{"formula": "monoclinic EuPO4", "experimental value": "bulk modulus = 127 GPa (polycrystal)", "xc": "r2SCAN+D3", "bulk modulus K [GPa]": 122}
{"formula": "FeSi2", "sg": "Cmce, no. 64", "xc": "r2SCAN", "net magnetic moment μ [μB/atom]": 0.00}
{"formula": "GdPt2", "sg": "Fd-3m", "experimental value": "volume = 18.54 Å³/atom (diffraction)", "xc": "rVV10", "volume [A^3/atom]": 19.8}
{"formula": "full-Heusler TiCo2Si", "xc": "r2SCAN+D3", "local spin moment on Co [μ_B]": 1.16, "local spin moment on Ti [μ_B]": 0.11}